Calculated properties

Compound & Symmetry & System & Functional & Result & experiment \\
\hline
GaAl$_{2}$N$_{3}$ & Cm & face: (0 1 0) & a search for surface states (r²SCAN) & theoretical part of the gap that surface states fill 0.68 eV; theoretical reach of filled surface states into the gap 0.13 eV; theoretical reach of empty surface states into the gap 0.55 eV & - \\
YCuSi & P63/mmc & - & DFT-r2SCAN & volume 18.6 Å³/atom & volume = 18.49 Å³/atom (diffraction) \\
Fe2WO6 & Pbcn & neutral O vacancy, O-rich & r²SCAN+U & formation energy 3.29 eV & - \\
W$_{2}$Al & P$\bar{3}$m1 & (0001)-oriented surface & DFT-r2SCAN & work function 4.37 eV & - \\
ZrNbO$_{4}$ & C2/m & - & DFT-r2SCAN & formation energy -3.16 eV/atom & - \\
HfPd$_{4}$In$_{3}$ & I4/mmm & - & DFT-r2SCAN & volume 17.5 Å³/atom & - \\
Ta$_{4}$FeP & P4/mcc & - & DFT-r2SCAN & density 14.37 g/cm³; energy above competing phases 148 meV/atom; cohesive energy 7.02 eV/atom; states at Fermi level 0.46 per eV per atom & density = 14.45 g/cm³ (Nb4CoSi type, X-ray density, X-ray diffraction) \\
CdSnAsP & I2$_{1}$2$_{1}$2$_{1}$ & - & G0W0 from r²SCAN (with r²SCAN's spin-orbit coupling added) & theoretical least direct gap by G0W0 with spin-orbit coupling 0.63 eV; theoretical excess of the least direct gap over the band gap by G0W0 with spin-orbit coupling 0.00 eV & - \\
titanium disulfide (TiS$_{2}$) & I4$_{1}$md & non-spin-polarized & r²SCANh & theoretical least direct gap 0.46 eV; density 3.15 g/cm³ & TiS2 (C6, P-3m1): density = 3.27 g/cm³ \\
Al2SbAs & I-42d & Mg on Al's site & the study of a defect (r²SCAN+rVV10, against HSE06's band edges) & defect's formation energy in mid-gap, under the growth that favours it 0.39 eV & - \\
ordered Mg$_{0.25}$Zn$_{0.75}$Se & I$\bar{4}$2m & - & r²SCAN+rVV10 & elongation of the equilibrium shape 1; flatness of the equilibrium shape 1.02; share of the equilibrium shape on its main form of face 66 %; mean surface energy of the equilibrium shape 0.57 J/m²; formation energy of a 5 nm particle -0.863 eV per atom; sphericity of the equilibrium shape 0.91 & - \\
Pt2Ga3 & P-3m1 & (01-11) surface & the study of adsorption in HSE06 (starting from r²SCAN's structures) & adsorption energy of CO by HSE06 -0.798 eV & - \\
zinc-blende cadmium telluride & - & - & r²SCANh & magnetic moment 0.00 μB/atom & - \\
SnSiSe2 & Pmc21 & - & optB86b-vdW & formation energy -0.25 eV/atom & - \\
ErCo₂Si₂(001) & I4/mmm, No. 139 & no spin & DFT-r2SCAN & surface energy 1.90 J/m2 & - \\
Mn$_{3}$Fe$_{2}$Si$_{3}$ & P6$_{3}$/mcm & (0001)-oriented surface, slab: large & RPBE & adsorption energy of O by RPBE -0.341 eV & - \\